SrSi (Cmcm): theory against experiment

### Density
| source | value | notes |
|---|---|---|
| PBEsol | 3.585 g/cm³ | calculated |
| LDA | 3.694 g/cm³ | calculated |
| lab | 3.39 g/cm³ | CrB type (CaSi isotype), single crystal |
| lab | 3.47 g/cm³ | CrB type (CaSi isotype), single crystal, X-ray density |
| lab | 3.49 g/cm³ | X-ray |

### Formation energy
| source | value | notes |
|---|---|---|
| PET-MAD-S 1.6 (machine-learned potential) | -0.561 eV/atom | calculated |
| r2SCAN | -0.551 eV/atom | calculated |
| PBE | -0.468 eV/atom | calculated |
| PET-OMAD-S (machine-learned potential) | -0.518 eV/atom | calculated |
| PBEsol | -0.518 eV/atom | calculated |
| LDA | -0.541 eV/atom | calculated |
| RPBE | -0.539 eV/atom | calculated |
| lab | -103.4 kJ/mol, or -0.5358 eV/atom | formation enthalpy, powder, 298 K, Knudsen effusion mass spectrometry and weight loss |

### Volume
| source | value | notes |
|---|---|---|
| PET-MAD-S 1.6 (machine-learned potential) | 27.75 Å³/atom | calculated |
| revTPSS | 27.45 Å³/atom | calculated |
| LDA | 26 Å³/atom | calculated |
| optB88-vdW | 27.38 Å³/atom | calculated |
| SevenNet-0 (machine-learned potential) | 27.89 Å³/atom | calculated |
| r2SCAN | 27.68 Å³/atom | calculated |
| RPBE | 28.58 Å³/atom | calculated |
| MACE-MPA-0 (machine-learned potential) | 27.43 Å³/atom | calculated |
| PBEsol | 26.74 Å³/atom | calculated |
| PBE | 27.79 Å³/atom | calculated |
| PBE+D3(BJ) | 26.64 Å³/atom | calculated |
| PET-OMAD-S (machine-learned potential) | 26.73 Å³/atom | calculated |
| lab | 27.64 Å³/atom | diffraction |